First-principles data

Crystal	Symmetry	Case	Method	Remark	Volume [Å³/atom]	expt.
scandium(III) sulfide	C2/m	uniaxially strained by -0.5% along [010]	SevenNet-0+D3(BJ) (machine-learned potential)	-	20.3	-
HfTiFe2H2	Amm2	-	PET-OMat-S (machine-learned potential)	-	10.4	-
HfZrN2	P4/mmm	uniaxially strained by +1% along [100]	r2SCAN meta-GGA	-	11.8	-
Sr3ZrHfTiO9	Amm2	+0.75% equibiaxial strain in (100)	r2SCAN meta-GGA	-	13.5	-
half-Heusler yttrium platinum antimonide	-	-2% equibiaxial strain in (001)	DFT (PBEsol)	-	22.7	unstrained YPtSb (F-43m): volume = 23.05 Å³/atom (diffraction)
ZrTi4N5	C2/m	uniaxially strained by -3% along [010]	PET-OMat-S (machine-learned potential)	-	10.0	-
zinc-blende InP	F-43m	+1% biaxial strain in the (001) plane	DFT (PBE)	-	26.7	unstrained InP (F-43m): volume = 25.41 Å³/atom (diffraction)
B2NP	R-3m	-	DFT (PBEsol)	-	7.6	-
GaAlNP	P3m1	+0.8% equibiaxial strain in (0001)	r2SCAN meta-GGA	-	15.5	-
Sn	R-3	-	MACE-MPA-0 (machine-learned potential)	doubtful: this method may have relaxed the cell to another structure than the given one	32.7	Sn (I41/amd): volume = 27.05 Å³/atom (diffraction)
TbGd4Ag2Sb	I4/mcm	-	PBE+U	-	27.8	-
Cd3MgZn2O6	P31m	-	PET-OMat-S (machine-learned potential)	-	14.6	-